DFT results

When cubic IrZrSb (F-43m) is calculated with r2SCAN+D4, the volume is 21.0 Å³ per atom. We ran GGA-PBE on the (111) surface of BaLaAu2 (Fm-3m) and found that its surface energy is 0.52 J/m². When trigonal PbSi2O6 (P-31m) is calculated with r²SCAN, the energy of formation is -2.27 eV per atom. When the (0001) surface plane of trigonal Bi2Sr2S5 (P-3m1) is calculated with r2SCAN+rVV10, the ionization potential is 6.91 eV. We ran HSE (25% exact exchange, 33% in cubic BN) defect energies in mass action on diamond (C) containing 10^20.15 B atoms/cm³ after growth at 1700 °C and found that its log10 of the holes per cm³ is 19.13, its log10 of the solubility per cm³ is 19.82 and its supersaturation is 0.261 eV. We ran learned potential, on a structure that it relaxed and DFT didn't on the (210) surface of Co2FeSi (Fm-3m) and found that its adsorption energy of H by a learned potential, which relaxed the structure is -0.82 eV, its adsorption energy of N by a learned potential, which relaxed the structure is -0.71 eV and its adsorption energy of H less that of N by a learned potential, which relaxed the structure is -0.10 eV. We ran r²SCAN on YRhSn2 (Cmcm) and found that its energy of formation is -0.77 eV per atom. When monoclinic CdH4P2O4 (C2/c) is calculated with a hybrid's calculation of manganese's light (HSE06 ΔSCF on r2SCAN+U's structure, scaled to measurement), the energy of Mn²⁺'s emission is 2.11 eV. We ran r²SCAN on rhombohedral HfMgN2 (R-3m) and found that its density is 8.54 g/cm³, its energy above competing phases is 13 meV/atom and its cohesive energy is 6.08 eV/atom. When monoclinic Pb2TlBrCl6 (P21/c) is calculated with r2SCAN+rVV10, the density is 5.54 g/cm³, the energy above competing phases is 51 meV/atom and the cohesive energy is 2.95 eV/atom. We ran r2SCAN+rVV10 on Cs2Rb3Sc5O10 (C2/m) and found that its energy of formation is -2.96 eV per atom. When CuGaSe2 with Zn impurities at 10^20.1 cm⁻³, obtained under growth conditions of T = 950 °C, anion share 1 and Cu share 0.9 is calculated with VASP (PBEsol), the acceptor level is 0.0408 eV and the supersaturation is -0.473 eV. When WS2 grown at 1000 °C (anion share 0.75) with Nb at a doping level of 10^20.6 cm⁻³ is calculated with VASP (PBEsol with hybrid band edges), the log10 of the holes per cm³ is 20.60, the acceptor level is 0.186 eV and the supersaturation is 0.144 eV. When ZnTe with 10% CdTe, doped with 10^17.05 cm⁻³ P, grown at 900 °C with anion share 0.4 and 10^0 bar of hydrogen, annealed at 400 °C is calculated with our DFT code (r2SCAN), the acceptor level is 0.0452 eV and the supersaturation is -1.15 eV. We ran HSE on tetragonal Mo2SmKO8 (I-4) (remark: 4f levels left out) and found that its calculated least direct gap is 4.91 eV. We ran r2SCAN+rVV10 on monoclinic AsTe3 (P2/m) (NSP calculation) and found that its volume is 32.1 Å³ per atom. We ran r²SCAN on rhombohedral Sn3Cu3Hf3Sb (R3c) and found that its shear modulus is 62 GPa and its Young's modulus is 159 GPa. We ran G₀W₀@r2SCAN on orthorhombic Ca2PO4I (Pbcm) (gap: G0W0, wavelength: 589, thickness: 500) and found that its calculated band gap by G0W0 to which the spectrum is moved is 6.70 eV. When GaHf11N12 (P-6m2) is calculated with r²SCAN, the energy of formation is -1.77 eV per atom. We ran HSE06, with the vacuum from r2SCAN+rVV10 on the (101) surface of HgCd2F6 (Immm) and found that its ionisation energy by HSE06 is 9.16 eV and its electron affinity by HSE06 at the most stable face is 5.11 eV. As measured, NbNi3 (δ) has a formation enthalpy of -130 kJ/mol. We ran r²SCAN on gamma''-NbNi3 (I4/mmm) and found that its energy of formation is -0.27 eV per atom. When MoSe2 with 30% MoS2, doped with 10^19.5 cm⁻³ Nb, grown at 900 °C with anion share 0.75 and 10^−4 bar of hydrogen, annealed at 550 °C is calculated with VASP (PBEsol with hybrid band edges) (remark: hydrogen from H2 or its compound with the anion, whichever gives it the lower chemical potential; in holes, at the solubility limit), the log10 of the doping limit per cm³ is 20.23. When the TiRe (B2) system at a degree of Re richness of 0.2 is calculated with PBE surface energies in the Wulff construction, the share of {100} facets is 91.8 %. We ran r2SCAN+rVV10 on tetragonal AlCsS2 (I-42d) and found that its net moment is 0.00 μB per atom. We ran r²SCAN on Ba2Cu7S6 (Amm2) and found that its volume is 18.6 Å³ per atom. When orthorhombic AlRu2Sr2 (Cmce) is calculated with r²SCAN, the volume is 23.5 Å³ per atom. When Cu: the Cu(111) surface with 1 Cl, 2 O and 1 H added, structure 017cd3 is calculated with our DFT code (PBEsol), the energy from the start is -0.79 eV. When Cu2Sn (P63/mmc) is calculated with r2SCAN+rVV10, the net moment is 0.00 μB per atom. When trigonal TiNa2Cl6 (P-31m) is calculated with r2SCAN+rVV10, the hole mass in the heaviest direction is 8.79 mₑ, the holes' distance to the next band at their edge is 0.21 eV, the electrons' least distance to the next band, among the states near their edge is 0.02 eV and the holes' least distance to the next band, among the states near their edge is 0.02 eV. We ran r2SCAN+rVV10 on the (100) surface plane of cubic OsMgY2 (Fm-3m) (differently terminated) and found that its surface energy is 1.47 J/m². When tetragonal Mg2KCsF6 (P4/mmm) is calculated with HSE, the calculated least direct gap is 9.45 eV. When rhombohedral PdBa4Li3P2 (R3m) is calculated with r²SCAN, the energy of formation is -0.76 eV per atom.